Calculated properties

- α-germanium selenide: HSE06@PBE calculated band gap 1.1 eV [experiment: band gap 1.0 eV (single crystal, optical absorption)]
- tungsten titanium oxide (WTiO4) (I-4m2), (100)-oriented surface, thickness t = 7.8 Å: WC calculated band gap 0.0 eV